Simulation summary

crystal; space group; measured; theory; V/N [Å³/atom]
AgAuIn₂N₂I₂; C2; -; PBE+D3(BJ); 24.6
Hf₃Ti₂MoN₆; P-62m; -; PET-MAD-S 1.6 (machine-learned potential); 10.5
zinc-blende CdTe; -; volume = 34.01 Å³/atom (diffraction); PET-OMAD-S (machine-learned potential); 34.3
Ga₃Al₂Sb₅; R3m; -; PET-OMat-S (machine-learned potential); 30.1